First-principles data

crystal; space group; system; theory; remark; result; expt.
trigonal GeSi₃O₈; P321; P321 ordering, 12% unlike pairs; SevenNet-l3i5 (machine-learned potential); -; E − E(P3 ordering) -4.314 meV per atom; -
rhombohedral PbInCo₃S₂; R-3m; -; hybrid DFT (HSE06); doubtful: the step to a band edge, which was taken from another method's bands, may not hold here; calculated energy band gap 0.6 eV; -
Y6TeO12; R-3; -; DFT (r2SCAN); doubtful: it includes the strain energy of another functional's geometry; heat of formation -3.5 eV per atom; -
trigonal AlGaN₂; P3m1; (11-20) plane strained biaxially by -1%; DFT-PBEsol; -; V/N 11 Å³/atom; -
MgAl2HfO6; P4/mmm; at 6 GPa; mBJ; -; calculated minimum vertical band gap 4.536 eV; -
Fe3Co3Zn2C2; P4mm; -1% biaxial strain in the (001) plane; DFT-PBEsol; -; V/N 10 Å³/atom; -
SnCdO₂; -; isolated sheet; DFT-PBEsol; doubtful; ionisation energy 5.2 eV; -
rhombohedral Sn₂CGe; R3m; -; PET-OMAD-S (machine-learned potential); -; heat of formation 0.6 eV per atom; -
tetragonal NiRu; P4/nmm; -; PET-OMat-S (machine-learned potential); -; heat of formation 0.1 eV per atom; -
monoclinic VZrSe₄; Pc; (001) plane strained biaxially by +1.6%; SevenNet-l3i5 (machine-learned potential); doubtful: it relaxed to a cell whose proportions differ from the given one's by over 8%; "energy relative to the unstrained structure 2.779 meV per atom; average in-plane stress (tensile positive) 1.201 GPa"; -
Ga6P4SbAs; Pm; -2.4% biaxial strain in the (001) plane; GFN1-xTB (tight binding); -; "energy relative to the unstrained structure 12.47 meV per atom; average in-plane stress (tensile positive) -3.659 GPa"; -
rock-salt YSe; Fm-3m; at 3 GPa; vdW-DF-cx; -; V/N 23 Å³/atom; YSe (Fm-3m) at ambient pressure: volume 23.76 Å³/atom (diffraction)